Simulation summary

| formula | symmetry | system | lab value | functional | remark | result |
|---|---|---|---|---|---|---|
| K2Se2O7 | C2/c | - | - | r2SCAN+rVV10 | - | shear modulus 15 GPa; Young's modulus 39 GPa |
| Ag2Zn2Al | C2/c | (20-1) surface | - | RPA, on RPBE's structures | - | adsorption energy of CO in the RPA 0.06 eV |
| GeHf$_{48}$Mg$_{15}$N$_{16}$ | Fmm2, no. 42 | - | - | DFT-r2SCAN | - | formation energy -0.76 eV/atom |
| Mo3B4 | Immm | - | - | DFT-r2SCAN | - | net magnetic moment 0.00 μB/atom |
| Zr31InGa16 | Fmm2 | - | - | DFT-r2SCAN | - | volume 20.4 Å³/atom |
| La$_{2}$OY$_{2}$ | P4/mmm, no. 123 | - | - | r2SCAN+rVV10 | - | bulk modulus 56 GPa |
| AcMnO$_{3}$ | Pm$\bar{3}$m, no. 221 | - | - | DFT-r2SCAN | - | net magnetic moment 0.80 μB/atom |
| Sc6Te3Se2 | C2/m | - | - | DFT-r2SCAN | - | volume 24.0 Å³/atom |
| Hf$_{2}$Na$_{4}$O$_{12}$Si$_{3}$ | R$\bar{3}$c, no. 167 | - | - | evGW0 from r2SCAN | - | least direct gap by evGW0 7.71 eV |
| CaCuSb | P6$_{3}$/mmc, no. 194 | - | - | r2SCAN+rVV10 | - | density 5.43 g/cm³; energy above competing phases -58 meV/atom; cohesive energy 3.83 eV/atom; states at Fermi level 0.03 per eV per atom |
| Hf$_{2}$S | P6$_{3}$/mmc, no. 194 | - | - | DFT-r2SCAN | - | shear modulus 81 GPa; Young's modulus 204 GPa |
| O$_{6}$TlY$_{3}$ | Ia$\bar{3}$, no. 206 | - | - | DFT-HSE06 | - | theoretical least direct gap 2.81 eV; density 6.34 g/cm³; energy above competing phases 22 meV/atom |
| AuCeRh$_{2}$ | P4/mmm, no. 123 | - | - | DFT-r2SCAN | - | density 12.94 g/cm³; energy above competing phases -30 meV/atom; cohesive energy 5.27 eV/atom; states at Fermi level 0.65 per eV per atom |
| Cd$_{3}$OZr$_{3}$ | Fd$\bar{3}$m, no. 227 | - | - | DFT-r2SCAN | - | formation energy -0.89 eV/atom |
| ordered Hf$_{0.25}$Zr$_{0.75}$ (20$\bar{2}$1) | P6$_{3}$/mmc, no. 194 | - | - | DFT-r2SCAN | on (20−21), next to Zr | barrier to splitting adsorbed H2 in r2SCAN 0.02 eV; transition-state energy for splitting H2 in r2SCAN -0.48 eV |
| BiCaLaO$_{6}$Sr | Pc, no. 7 | - | - | r2SCAN+rVV10 | - | shear modulus 58 GPa; Young's modulus 150 GPa |
| GaO$_{6}$Y$_{3}$ | Cmc2$_{1}$, no. 36 | - | - | derived from HSE06, and from the study of self-trapping (r2SCAN, with the carrier's self-interaction removed), with any spin-orbit correction | - | theoretical band gap, with any spin-orbit shift, less the depth of the self-trapped hole's level 3.57 eV |
| AuPd$_{4}$ | I4/m, no. 87 | - | - | DFT-r2SCAN | - | formation energy -0.04 eV/atom |
| Br$_{4}$LiTe | P$\bar{1}$, no. 2 | - | - | DFT-HSE06 | - | theoretical band gap 2.21 eV |
| FO$_{4}$Sb$_{3}$ | P2$_{1}$/c, no. 14 | - | - | r2SCAN+rVV10 | - | bulk modulus 29 GPa |
| Nb3AlC | Cmcm | - | - | DFT-r2SCAN | - | net magnetic moment 0.00 μB/atom |
| brownmillerite Ba$_{2}$In$_{2}$O$_{5}$ | - | - | volume 16.97 Å³/atom (diffraction) | DFT-HSE06 | - | volume 17.0 Å³/atom |
| Ca$_{2}$Nb$_{8}$O$_{11}$ | I4/mmm, no. 139 | - | - | DFT-r2SCAN | - | volume 12.9 Å³/atom |
| CdGeIn$_{2}$N$_{4}$ | Pmn2$_{1}$, no. 31 | anion: N | - | DFT-r2SCAN | - | energy of hydrolysis to NH3 -0.93 eV per H₂O |